Task: estimate the rVV10 result for rhombohedral Cu₂MoBr₆ (R3̄) ((0001) biaxial strain, ε = -1.2%).
Answer: magnetic moment 0.2 μB per atom

Task: estimate the DFT-PBEsol result for monoclinic Na₂PbGeSe₄ (Cm) ((010) biaxial strain, ε = +0.75%).
Answer: energy relative to the unstrained cell 0.295 meV/atom and mean in-plane stress, positive in tension 0.248 GPa

Task: estimate the TM result for MnMo3S8 (R-3m).
Answer: magnetic moment 0.2 μB per atom

Q: What does DFT (r2SCAN) give for RbNaMgO2 (C2/c)?
A: The electron effective mass is 0.37 electron masses.

Q: What does DFT-PBEsol give for cubic NaLaAuSb (F4̄3m)?
A: The Poisson's ratio (Hill average) is 0.328, the longitudinal speed of sound in a polycrystal is 3.240 km/s, the transverse speed of sound in a polycrystal is 1.638 km/s and the elastic Debye temperature is 185.3 K.

Q: What does DFT-PBEsol give for triclinic KGaSiSeS₃ (P1)?
A: The bulk modulus is 24 GPa.

Q: What does DFT (r2SCAN) give for tetragonal RbNaCd₂P₂ (P4mm) (keeping the RbNaMg₂P₂ lattice) (remark: doubtful)?
A: The static dielectric constant is 18.

Task: estimate the HSE06+D3(BJ) result for rhombohedral In₃GaSe₂S₂ (R3m).
Answer: elastic constant C13 14.90 GPa, elastic constant C33 45.30 GPa, elastic constant C44 13.59 GPa and Poisson's ratio (Hill average) 0.255

In experiments on BaNiO3 (P63/mmc), the volume is 13.20 Å³/atom (diffraction).
Task: estimate the DFT (r2SCAN) result for 2H-barium nickel trioxide (P6₃/mmc).
Answer: volume 13 Å³ per atom

Measurements on SnO2 (rutile, P42/mnm) find a highest zone-centre phonon of 782 cm⁻¹ (single crystal, B2g).
Task: estimate the DFT-PBEsol result for orthorhombic tin(IV) oxide (SnO₂) (Ama2) (remark: without LO-TO splitting).
Answer: highest zone-center phonon 806 cm⁻¹

Q: What does hybrid DFT (HSE06) give for LaAgSi (I41md) (+2.4% biaxial strain in the (001) plane)?
A: The density of states within about 0.2 eV of the Fermi level is 0.566 states/eV per atom, the energy relative to the unstrained cell is 11.41 meV/atom and the mean in-plane stress, positive in tension is 2.786 GPa.

Q: What does r2SCAN+rVV10 give for Ti3S2Te4 (P3m1)?
A: The volume is 25 Å³ per atom.

Task: estimate the Stillinger-Weber (force field) result for Hg2Zn3SeTe4 (R3m).
Answer: elastic constant C44 16.12 GPa, Poisson's ratio (Hill average) 0.335, longitudinal speed of sound in a polycrystal 3.312 km/s, transverse speed of sound in a polycrystal 1.649 km/s and elastic Debye temperature 178.6 K

Task: estimate the SevenNet-0 (machine-learned potential) result for BaRh2GaAs (I4mm) (+0.5% biaxial strain in the (100) plane).
Answer: energy relative to the unstrained cell 0.240 meV/atom and mean in-plane stress, positive in tension 0.355 GPa

Task: estimate the hybrid DFT (HSE06) result for rhombohedral Li₄BaBi₂ (R3̄m).
Answer: calculated band gap 0.9 eV

Task: estimate the DFT-PBEsol result for tetragonal scandium disilicide (ScSi₂) (I4₁/amd).
Answer: density 3.302 g/cm³, mean distance to the nearest neighbour 2.492 Å, lattice constant a 3.673 Å, lattice constant c 15.07 Å and mean distance from the Sc site to its 12 nearest neighbours 2.960 Å